DFT results

monoclinic ordered Sc0.5Al0.25Ga0.25N (C2/m, monoclinic), +2.4% biaxial (001) strain at constant perpendicular cell length; DFT-LDA; theoretical direct band gap 1.440 eV
rhombohedral SrZnO2 (R-3m, rhombohedral), under 12 GPa; r2SCAN+D3(BJ); volume per atom 16 A^3/atom; vs measured: SrZnO2 (Pnma) at ambient pressure: volume 13.90 Å³/atom (diffraction)
rhombohedral Hf3N4 (R-3m, rhombohedral); DFT (PBEsol); volume per atom 12 A^3/atom; vs measured: Hf3N4 (I-43d): volume 10.75 Å³/atom (diffraction)
trigonal NbMo3C2N2 (P-3m1, trigonal); DFT (PBEsol); density of states N(E) averaged over approximately EF ± 0.2 eV 0.276 states/eV per atom; shear modulus (VRH average) 238.4 GPa; polycrystalline Young's modulus (Hill) 585.3 GPa; c11 611.0 GPa; c12 209.6 GPa; c13 196.1 GPa